Computed values

AM05 predicts that Pb₄SSeTe₂ (Cmmm, #65) (remark: doubtful: the cell and its end members may not have kept one structure) has an energy of mixing from Pb4SeTe3 and Pb4SeS3 in the Cmmm structure of 50.93 meV/atom.
DFT (PBEsol) gives the (100) face of Al₂AsBP₂ (I4̄m2, #119) (7.3 Å thin film) (remark: doubtful: the gap is so narrow that the bands may be crossed or inverted) a theoretical smallest direct gap of 0.723 eV.
Measurements on undoped BaHgSe2 (Pmc21) find a band gap of 1.56 eV (optical diffuse reflectance spectroscopy). MS-PBEl predicts that Cd replacing Hg (3-fold site) in BaHgSe₂ (Pmc2₁, #26) (25% Cd substitution) has a theoretical widest gap near the Fermi level of 1.165 eV and a theoretical gap between filled and empty levels of 1.165 eV.
hybrid DFT (HSE06) gives the (101̄0) face of BaMo₃Se₃ (P6₃/m, #176) (7.7 Å thin film) (remark: doubtful: it includes the strain energy of another functional's geometry) a surface energy of 0.33 J/m².
DFT (PBEsol) predicts that CN₄NbW₄ (P3m1, #156) has an energy of formation of -0.44 eV per atom.
DD-r²SCANH predicts that Hf2SnGeO8 (C2/m) has a theoretical widest gap near the Fermi level of 4.632 eV and a theoretical gap between filled and empty levels of 4.632 eV.
DFT (PBEsol) predicts that As₆Ga₂In₆NP (P1, #1) has an energy of formation of -0.14 eV per atom.
DFT (PBEsol) predicts that the (10-10) surface of Mg5Bi (R32) (8.0 Å film) has a work function of 3.46 eV.